1. In3BN3P (space group P3m1), -1% biaxial strain in the (11-20) plane: DFT-r2SCAN volume 14.6 Å³/atom
2. In4ZnMgO8 (space group F-43m), -1.5% uniaxial strain along [111]: DFT-r2SCAN energy relative to the unstrained cell 1.758 meV/atom, uniaxial stress, positive in tension -2.920 GPa
3. ZnMgO2 (space group R3m): M06-HF calculated band gap 10.97 eV; vs lab value: Mg0.5Zn0.5O (alloy): band gap 4.5 eV (film, metastable solid solution)
4. C15 Ir2La: DFT-HSE06 lowest optical phonon at the zone centre (negative if imaginary) 61.09 cm⁻¹
5. CuHf5 (space group P4/mmm): DFT-HSE06 (remark: without LO-TO splitting) top optical phonon 140 cm-1
6. Ga2Zn6Ca3Sr (space group R3m): PET-OMat-S (machine-learned potential) shear modulus (Hill average) 19.17 GPa, Young's modulus (Hill average) 47.65 GPa, elastic constant C11 74.62 GPa, elastic constant C12 29.32 GPa, elastic constant C13 20.31 GPa, elastic constant C33 28.09 GPa
7. AgNCO (space group P21/m): DD-r2SCANH calculated band gap 5.68 eV
8. SrMgGaAl2 (space group Imm2): DFT (LDA) volume 21.6 Å³/atom
9. GeSn2 (space group P3m1), +3% uniaxial strain along [0001]: DFT-HSE06 calculated band gap 0.00 eV
10. TiHfN2S (space group I4mm): AM05 (remark: doubtful) mean electron mass 0.24 m_e
11. In3Ga2P3As2 (space group Imm2), +1% biaxial strain in the (001) plane: DFT-HSE06 (remark: without LO-TO splitting) top optical phonon 345 cm-1
12. BiSbV2O8 (space group P2), +3% biaxial strain in the (100) plane: DFT-r2SCAN energy relative to the unstrained cell 5.101 meV/atom, mean in-plane stress, positive in tension 1.540 GPa
13. Pb2Cd3ZnSr2Si2 (space group C2): DFT (LDA) (remark: doubtful: it includes the strain energy of another functional's geometry) energy of formation -0.20 eV/atom
14. Sn3Pd2 (space group P-3m1): DFT-HSE06 (remark: without LO-TO splitting) top optical phonon 146 cm-1
15. AlN (aluminium nitride) (space group F-43m), -3% biaxial strain in the (001) plane: DFT-PBEsol calculated band gap 2.99 eV; vs lab value: unstrained AlN (zinc blende, F-43m): band gap 5.34 eV (indirect)
16. Li2RbF3 (space group Immm): PET-MAD-S 1.6 (machine-learned potential) energy of formation -3.08 eV/atom
17. Fe4MgCaO6 (space group C2/m): DFT-PBEsol energy of formation -1.51 eV/atom
18. TiFeCoSi (space group F-43m), +0.75% biaxial strain in the (001) plane: DFT-PBEsol net moment 0.25 μB/atom; vs lab value: unstrained TiFeCoSi (F-43m): saturation moment per atom 0.3108 μB (magnetometry)
19. InCa3O (space group Pm-3m), at 4 GPa: DFT-PBEsol density of states within about 0.2 eV of the Fermi level 0.734 states/eV per atom, Drude plasma energy (mean over directions) 3.550 eV, resistivity times mean free path, ρλ (mean over directions) 15.44 10⁻¹⁶ Ω m²
20. BiLiCs2Cl6 (space group Fm-3m): DFT-PBEsol (remark: without LO-TO splitting) top optical phonon 273 cm-1
21. HfMgF6 (space group C2/m): RPA@r2SCAN energy of formation -3.90 eV/atom
22. Al2GaSb3 (space group I-4m2), at 1.5 GPa: DFT-r2SCAN lowest optical phonon at the zone centre (negative if imaginary) 60.46 cm⁻¹, mean lattice thermal conductivity at 300 K 42.23 W/(m K), lattice thermal conductivity across the c axis at 300 K 44.48 W/(m K), mean lattice thermal conductivity at 300 K with a single isotope of each element 43.20 W/(m K)
23. AlB2-type chromium diboride (space group P6/mmm), +2.25% biaxial strain in the (11-20) plane, other dimensions held: DFT-r2SCAN net moment 0.70 μB/atom
24. SrGe2I6 (space group C2/m): rVV10 volume 39.6 Å³/atom